First-principles data

rhombohedral Cr2O3 (R-3c, rhombohedral)
functional: GGA-PBE
volume: 9.7 Å³ per atom
measured: volume = 9.64 Å³/atom (diffraction)

orthorhombic YNi2Zn7 (Cmmm, orthorhombic), without spin polarization
functional: r²SCAN
volume: 14.5 Å³ per atom

rhombohedral AgTcCl6 (R-3, rhombohedral)
functional: r2SCAN+rVV10
net magnetic moment μ: 0.25 μB/atom

demicheleite-(I) (BiSI)
functional: vdW-DF3-opt2
density ρ: 6.69 g/cm^3
E_compound − E_competing phases: -19 meV atom⁻¹
measured: density = 6.87 g/cm³ (298 K, X-ray)

Si2F7 (C2/m)
functional: r2SCAN+D4
density ρ: 2.34 g/cm^3
E_compound − E_competing phases: 35 meV atom⁻¹

hexagonal BaSb2O6 (P63/mcm, hexagonal)
functional: r²SCAN
net magnetic moment μ: 0.00 μB/atom

tetragonal Hf2NbV6 (I41/amd, tetragonal)
functional: GGA-PBE
volume: 15.9 Å³ per atom

Cs2Ba3S4 (C2/m)
functional: r2SCAN+rVV10
net magnetic moment μ: 0.00 μB/atom

tetragonal NaLiBe2As2 (P4/nmm, tetragonal)
functional: HSE06
theoretical minimum direct energy gap: 1.77 eV

rhombohedral PmMgAg2 (R-3m, rhombohedral)
functional: r²SCAN
density ρ: 7.23 g/cm^3
N(E_F): 0.86 per eV per atom

Ra2CePaO6 (C2/m)
functional: r²SCAN
bulk modulus B_0: 113 GPa

tetragonal Fe2CoB (I-4, tetragonal)
functional: GGA-PBE
maximum local magnetic moment: 2.21 Bohr magnetons
saturation magnetization: 1.62 T
spin polarization ratio at the Fermi energy (absolute value): 30 %
energy of the lowest non-ferromagnetic order relative to the ferromagnetic state: 80 meV per magnetic atom

cubic Fr2CuIr(CN)6 (Fm-3m, cubic)
functional: r2SCAN+rVV10
net magnetic moment μ: 0.00 μB/atom

tetragonal ZrPtH (P4/nmm, tetragonal)
functional: derived from r2SCAN and from the RPA on formation and cohesion (on PBE's orbitals)
RPA correction to the formation energy: 0.06 eV atom⁻¹

tetragonal KAgMnCl6 (I-4, tetragonal)
functional: r2SCAN+U
volume: 26.3 Å³ per atom

V4Se4S5I4 (P4/nmm), bands: r2scan
functional: r²SCAN
bandwidth W of the frontier d states: 0.56 eV
largest hopping integral in the frontier d bands: 0.110 eV
effective lattice dimensionality set by the strong intersite hopping amplitudes: 2
energy spread of the frontier d-orbital levels: 0.00 eV

tetragonal Na2MoPdAs2 (P-4m2, tetragonal)
functional: r²SCAN
formation energy from the elements: -0.47 eV atom⁻¹

trigonal Sr2Cd3I10 (P-3m1, trigonal)
functional: HSE06+D3
net magnetic moment μ: 0.00 μB/atom

cubic perovskite KCoF3
functional: r2SCAN+U fit to orders, Monte Carlo
T_N (fit to magnetic configurations): 137 K
measured: Néel temperature = 114 K (cubic perovskite)

triclinic PtSnBr6 (P1, triclinic)
functional: rev-vdW-DF2
density ρ: 5.30 g/cm^3
E_compound − E_competing phases: 22 meV atom⁻¹

hexagonal LaBiF6 (P-6m2, hexagonal)
functional: PBEsol, harmonic
softest optical mode frequency at q = 0 in GGA-PBEsol (negative if unstable): -45 cm^-1
highest zone-centre vibrational frequency in PBEsol neglecting LO–TO splitting: 450 cm^-1
PBEsol-calculated frequency of the lowest-lying cell-doubling phonon (negative for an unstable mode): -77 cm^-1
PBEsol frequency of the most unstable phonon mode (negative, or 0 if no mode is unstable): -110 cm^-1
PBEsol highest phonon frequency ω_max: 459 cm^-1

orthorhombic LiMnO2 (Cmc21, orthorhombic)
functional: r2SCAN+U+rVV10
volume: 9.9 Å³ per atom
measured: LiMnO2 (Pmmn): volume = 9.24 Å³/atom (diffraction)

Si2C2O (R-3m)
functional: GGA-PBE
formation energy from the elements: -0.73 eV atom⁻¹

orthorhombic Cr2SbPSe6 (Pmn21, orthorhombic)
functional: GGA-PBE
net magnetic moment μ: 0.60 μB/atom